Computed values

formula, space group, system, method, result, experimental value
RbAu3Se2, "P-3m1, trigonal", -, DFT (PBEsol), lattice constant a 6.043 Å; density 8.208 g/cm³; mean distance to the nearest neighbour 2.660 Å, "a = 6.112 Å (single crystal, single-crystal diffraction)"
SrPbSn2O6, I-42m, -1.5% uniaxial strain along [110], DFT (PBE), volume 14 Å³/atom, -
CuAu-ordered GaP0.5As0.5, -, -, RPBE, lowest optical phonon at the zone centre (negative if imaginary) 86.92 cm⁻¹, -
Lu3Mn3Ga2Si, "P-6, hexagonal", -1% (0001) biaxial strain, DFT (PBEsol), lattice constant a 6.606 Å; lattice constant c 4.066 Å; density 9.264 g/cm³; mean distance to the nearest neighbour 2.645 Å; shortest distance from Lu to its first shell of neighbours 2.817 Å; longest distance from Lu to its first shell of neighbours 3.437 Å, -